Simulation summary

- tetragonal AsCl5Rb2 (I4mm, no. 107): r²SCAN+rVV10 ΔE_f -1.62 eV/atom
- orthorhombic SiTaTi (Fddd, no. 70), (130) face: r²SCAN γ_surf 2.62 J/m²
- tetragonal Bi2CoTi4 (I4/mcm, no. 140): r²SCAN ΔE_f -0.33 eV/atom
- orthorhombic Te3Y2 (Fddd, no. 70), (001) face: r²SCAN γ_surf 0.40 J/m²
- antiperovskite AsMg3N: diffusion Monte Carlo on cohesion (with LDA's fixed nodes) DMC cohesive energy 3.32 eV/atom
- tetragonal B2GeMn5 (I4/mcm, no. 140): r²SCAN volume per atom 10.7 Å^3/atom
- orthorhombic BaCrF5 (P212121, no. 19): r²SCAN+U bulk modulus K 49 GPa
- monoclinic GeO9V3 (Cc, no. 9): r²SCAN+U (remark: the magnetic order is undecided) maximum local magnetic moment 0.57 μ_B, saturation magnetic polarisation J_s 0.06 T, magnetic energy difference ΔE = E_other − E_FM (lowest-energy other order) 0.9 meV per magnetic atom
- MnIn3 (P42/mnm), double counting: fixed, kelvin: 600: r²SCAN+DMFT at 600 K with a fixed double counting share of the density of states projected onto magnetic ions at the poorer gap edge in dynamical mean-field theory (0 if there is no gap or a wide band sets it) 0.00 %
- triclinic I2PdS2Se4 (P-1, no. 2), (1-10) face: r²SCAN+rVV10 γ_surf 0.17 J/m²
- Nb3AlC2 (P63/mmc): r²SCAN+DMFT at 600 K with a fixed double counting, paramagnetic DMFT-calculated electronic gap of the paramagnet 0.0 eV, ratio of the DMFT effective mass to the band mass 1.06, instantaneous on-site magnetic moment m_inst (DMFT) 1.687 μ_B, DMFT persistent local moment 0.06 μ_B
- stannite Ag2CdGeSe4 (I-42m): HSE net magnetization 0.00 Bohr magnetons per atom
- Ni3V2O8 (Cmce): r²SCAN ΔE_f -1.97 eV/atom
- Sr2ZnTeO6 (I4/m): HSE theoretical smallest direct gap 3.51 eV [experiment: Sr2ZnTeO6 (C2/m): band gap = 4.14 eV (powder, 298 K, diffuse reflectance)]
- orthorhombic CoSiTa (Pnma, no. 62): r²SCAN shear modulus of elasticity 150 GPa, elastic modulus 377 GPa
- orthorhombic ErFeIr (Imma, no. 74): r²SCAN (remark: 4f moments left out) net magnetization 0.90 Bohr magnetons per atom
- orthorhombic CoGaMg (Imma, no. 74): r²SCAN volume per atom 14.6 Å^3/atom
- rhombohedral In4Pt3 (R-3m, no. 166), (10-11) face: r²SCAN γ_surf 0.85 J/m²
- monoclinic BaBeO4Si (Cm, no. 8): diffusion Monte Carlo on cohesion (with LDA's fixed nodes, against r²SCAN) diffusion Monte Carlo correction to the cohesive energy -0.08 eV/atom
- orthorhombic Ca2FP (Pmmn, no. 59): AFQMC on the volume (with the RPA's size correction) bulk modulus from auxiliary-field quantum Monte Carlo 58 GPa, V_0 (AFQMC) 21.30 Å^3/atom, auxiliary-field quantum Monte Carlo correction to the volume 0.5 %
- rhombohedral C2TiV2 (R-3m, no. 166), (01-15) face: r²SCAN electron work function 4.43 eV
- orthorhombic B4La2Ru5 (Fmmm, no. 69): r²SCAN ΔE_f -0.49 eV/atom
- CrIr3 (Pm-3m): the RPA on formation and cohesion (on r²SCAN's orbitals) cohesive energy in the random-phase approximation 6.60 eV/atom, E_f (RPA) -0.259 eV/atom
- beta-Ga2O3 (C2/m): derived from DFT (r²SCAN) energy gap E_g of the r²SCAN calculation used as input to G₀W₀ 3.01 eV
- h-InO3Y: r²SCAN+rVV10 net magnetization 0.00 Bohr magnetons per atom
- orthorhombic ordered Ga0.2Al0.8Sb (Imm2, no. 44), (100) face: r²SCAN γ_surf 0.64 J/m²
- orthorhombic P2Sr (Pna21, no. 33): diffusion Monte Carlo on cohesion (with LDA's fixed nodes, against r²SCAN) diffusion Monte Carlo correction to the cohesive energy -0.14 eV/atom
- monoclinic C3Mo2V2 (C2/m, no. 12), (201) face: r²SCAN γ_surf 2.31 J/m²
- tetragonal B6Cr9Fe (I4/m, no. 87): r²SCAN shear modulus of elasticity 198.9 GPa, elastic modulus 467 GPa
- cubic CFe3Sn (Pm-3m, no. 221): GGA-PBEsol volume per atom 10.8 Å^3/atom
- monoclinic Mg2O5Te (C2/c, no. 15): r²SCAN shear modulus of elasticity 75 GPa, elastic modulus 190 GPa
- tetragonal AgCdGaTe3 (I-42d, no. 122), (105) face: r²SCAN+rVV10 (remark: perhaps lowered by a distortion) γ_surf 0.42 J/m²